DFT results

NiCo5Pd2 [P3m1]; LDA; density: 10.46 g/cm^3; ⟨dNN⟩: 2.426 angstrom; unit cell dimension a: 2.532 angstrom; cell parameter along the c axis: 16.18 angstrom; average Ni-site bond length (12 nearest neighbors): 2.515 angstrom
CaBe2Ge2 [P4/nmm]; LDA; average DOS within approximately ±0.2 eV of the Fermi level: 0.159 states/eV per atom
Sc2AlBi3 [P-6m2]; optB88-vdW; V/N: 28 Å³/atom
Ba2NiCdC6 [Fm-3m]; LDA; theoretical electronic band gap: 0.0 eV
Ba2HgFeS4 [P4/mmm], -0.5% biaxial strain in the (110) plane; GGA-PBEsol; net magnetic moment μ: 0.4 μ_B/atom
CdZn2Se3 [P63mc]; GGA-PBEsol (remark: doubtful: it includes the strain energy of another functional's geometry); configurational energy relative to the ordered P3m1 structure containing 33% unlike pairs: 0.036 meV/atom
MgAl2CGe [P3m1], uniaxial strain ε = +2.4% along [0001]; r²SCAN; unit cell dimension a: 3.729 angstrom; cell parameter along the c axis: 6.447 angstrom; density: 3.484 g/cm^3; ⟨dNN⟩: 2.284 angstrom; shortest bond length from Mg to its first coordination sphere: 2.703 angstrom; longest Mg bond length in the first coordination shell: 2.966 angstrom
Ta6V4Au5 [P42/mnm]; GGA-PBE; net magnetic moment μ: 0.0 μ_B/atom
calcite-type InBO3 [R-3c]; r²SCAN; V/N: 10 Å³/atom; vs observed: volume 10.36 Å³/atom (296 K, diffraction)
CaCdHg6S8 [P-42m]; GLLB-SC; conduction-band effective mass: 0.10 m_e
chalcopyrite MgSiN2; GGA-PBEsol; hole effective mass mh* harmonically averaged over directions: 1.429 m_e; isotropic shear modulus μ (Hill approximation): 96.05 GPa; E_Hill: 244.3 GPa; elastic constant C11: 309.9 GPa; elastic constant C12: 95.50 GPa; vs observed: MgSiN2 (Pna21): shear modulus 113 GPa (powder), Young's modulus 281 GPa (ceramic)
YB6 [Pm-3m]; r²SCAN; bulk modulus B: 180 GPa; vs observed: bulk modulus 165.9 GPa (cubic CaB6-type, 300 K, synchrotron X-ray diffraction in diamond anvil cell)
CoAu [R-3m]; GGA-PBEsol; average DOS within approximately ±0.2 eV of the Fermi level: 1.268 states/eV per atom; average Fermi velocity: 3.089 10⁵ m/s; spin polarization ratio near the Fermi energy: -77.40 %; largest on-site spin moment: 1.767 μ_B
fluorite-type NiSi2; r²SCAN; V/N: 13 Å³/atom; vs observed: volume 13.17 Å³/atom (diffraction)
GaSbO4 [P3121]; GGA-PBE; density: 4.330 g/cm^3; ⟨dNN⟩: 1.866 angstrom; unit cell dimension a: 5.280 angstrom; cell parameter along the c axis: 12.17 angstrom; average Sb-site bond length (4 nearest neighbors): 1.902 angstrom; vs observed: GaSbO4 (tetragonal, P42/mnm): density 6.57 g/cm³ (powder, from lattice parameters, X-ray density)
purple gold (AuAl2), uniaxial strain ε = -1.6% along [001]; EAM (force field) (remark: without LO-TO splitting); highest-frequency Γ mode without LO–TO splitting: 199 1/cm
rock-salt InN [Fm-3m], +1.5% biaxial strain in the (001) plane; GGA-PBE; density: 8.062 g/cm^3; ⟨dNN⟩: 2.324 angstrom; shortest bond length from N to its first coordination sphere: 2.324 angstrom; longest N bond length in the first coordination shell: 2.389 angstrom; strain along the (001) plane normal: -1.291 %; vs observed: unstrained InN (hexagonal, P63mc): density 6.89 g/cm³
ordered In1.5Ga0.5O3 [R3]; GGA-PBE; V/N: 13 Å³/atom
ordered Hf1.5Ti1.5C2 [P3m1], under 4 GPa pressure; WC; average DOS within approximately ±0.2 eV of the Fermi level: 0.408 states/eV per atom
alpha-PbO2-type SnO2 [Pbcn]; r²SCAN (remark: doubtful); hole effective mass mh* harmonically averaged over directions: 2.238 m_e
Sc5TiN6 [P-3m1]; PET-OMat-S (machine-learned potential); isotropic shear modulus μ (Hill approximation): 157.8 GPa; E_Hill: 375.6 GPa; elastic constant C11: 417.2 GPa; elastic constant C12: 99.48 GPa; elastic constant C13: 90.41 GPa; elastic constant C33: 426.0 GPa
TiSiC2 [P3m1]; AM05; hole effective mass mh* harmonically averaged over directions: 0.376 m_e
CdZnGeO4 [Imma]; mBJ; theoretical Eg^dir: 2.753 eV
Cs2LiInCl6 [P4/mmm], uniaxial strain ε = +2.4% along [110]; GGA-PBEsol; V/N: 28 Å³/atom; vs observed: unstrained Cs2LiInCl6 (R-3m): volume 28.02 Å³/atom (diffraction)
AlAs [Pa-3]; GFN1-xTB (tight binding); isotropic shear modulus μ (Hill approximation): 35.46 GPa; E_Hill: 90.43 GPa; elastic constant C11: 115.6 GPa; elastic constant C12: 42.76 GPa; elastic constant C44: 34.83 GPa; ν_VRH: 0.275; vs observed: AlAs (F-43m): shear modulus 44 GPa, Young's modulus 116 GPa; AlAs (zincblende, F-43m): Poisson's ratio 0.3
DyNbO4 [I41/amd]; GGA-PBEsol; V/N: 14 Å³/atom
Zr2AgC [P63/mmc]; r²SCAN; formation enthalpy: -0.5 eV per atom
nevskite (BiSe) [P-3m1], -1.6% biaxial strain in the (0001) plane; GFN1-xTB (tight binding); strain energy: 3.201 meV/atom; mean in-plane normal stress in the tension-positive convention: -1.191 GPa
Ru2NiCu [R-3m]; PET-OMat-S (machine-learned potential); lowest optical phonon frequency at Γ (imaginary shown as negative): 84.74 1/cm
AgIn2N [P4/mmm]; GGA-PBEsol (remark: doubtful); average Fermi velocity: 4.083 10⁵ m/s
CdFeO2 [P4/mmm]; GGA-PBEsol; unit cell dimension a: 3.845 angstrom; density: 7.264 g/cm^3; ⟨dNN⟩: 2.059 angstrom; shortest bond length from Fe to its first coordination sphere: 1.923 angstrom; longest Fe bond length in the first coordination shell: 1.923 angstrom
ordered ZnS0.4Se0.4Te0.2 [I-4m2]; Stillinger-Weber (force field); elastic constant C44: 31.34 GPa; ν_VRH: 0.339; polycrystalline longitudinal sound velocity: 5.046 km/s; transverse elastic wave velocity in the polycrystal: 2.492 km/s; Debye temperature derived from elastic moduli: 293.4 K